Calculated properties

Task: estimate the PBEsol result for Ge$_3$Si$_3$N$_8$ (P$\bar{6}$, no. 174) (uniaxial ε_[0001] = +3%, ε$_⊥$ = 0) (remark: doubtful).
Answer: energy difference ΔE with respect to the unstrained lattice 13.92 meV atom⁻¹

Q: What does GW (G0W0 from LDA) give for cubic PbTiO$_3$ (Pm$\bar{3}$m, no. 221)?
A: The theoretical band gap E$_g$ is 2.8 eV.

Q: What does SevenNet-0 (machine-learned potential) give for ScBN$_2$ (R$\bar{3}$m, no. 166)?
A: The average volume per atom is 8 A^3/atom.

Task: estimate the LAK result for NbTaN2 (P-6m2).
Answer: theoretical band gap E$_g$ 0.0 eV

Q: What does PBEsol give for In$_3$Cu$_5$O$_4$ (Pm, no. 6) (under 6 GPa)?
A: The unit-cell parameter a is 5.131 angstrom, the b lattice parameter is 6.049 angstrom, the lattice parameter c is 5.526 angstrom, the volumetric mass density is 7.374 g cm⁻³, the nearest-neighbor distance averaged over all atoms is 1.950 angstrom and the shortest O–X distance (X in the first shell) is 1.822 angstrom.

Q: What does PBE+U give for AgCoVF6 (Cmm2)?
A: The ΔE$_f$ is -2.5 eV per atom.

Q: What does rev-vdW-DF2 give for MgGe$_3$O$_4$ (P4mm, no. 99)?
A: The ΔE$_f$ is -1.5 eV per atom.

Task: estimate the PBEsol result for Zr$_3$Al$_3$C$_5$ (P6$_3$/mmc, no. 194) (under uniaxial strain of +1% in the [0001] direction).
Answer: unit-cell parameter a 3.328 angstrom, lattice parameter c 27.73 angstrom, volumetric mass density 5.177 g cm⁻³, nearest-neighbor distance averaged over all atoms 2.141 angstrom, shortest Zr–X distance (X in the first shell) 2.296 angstrom and distance from Zr to its farthest first-shell neighbor 2.473 angstrom
Experimentally, unstrained Zr3Al3C5 (P63/mmc) has a = 3.347, c = 27.642 Å (powder, X-ray diffraction) and a density of 5.02 g/cm³ (ceramic).

Q: What does PBE give for wurtzite-derived orthorhombic ZnSnN$_2$ (Pna2$_1$, no. 33)?
A: The ΔE$_f$ is 0.1 eV per atom.

Q: What does PBE give for rock-salt TiN (Fm-3m) (+1% uniaxial strain along [111]) (remark: without LO-TO splitting)?
A: The highest optical phonon frequency at Γ is 501 cm⁻¹.

Task: estimate the WC result for Pb$_2$ZrTiO$_6$ (Fm$\bar{3}$m, no. 225).
Answer: electron effective mass 0.73 m₀

Q: What does PBEsol give for Mg2H2GeO5 (Imm2)?
A: The volumetric mass density is 2.741 g cm⁻³, the nearest-neighbor distance averaged over all atoms is 1.523 angstrom, the unit-cell parameter a is 8.717 angstrom, the b lattice parameter is 10.95 angstrom and the lattice parameter c is 5.160 angstrom.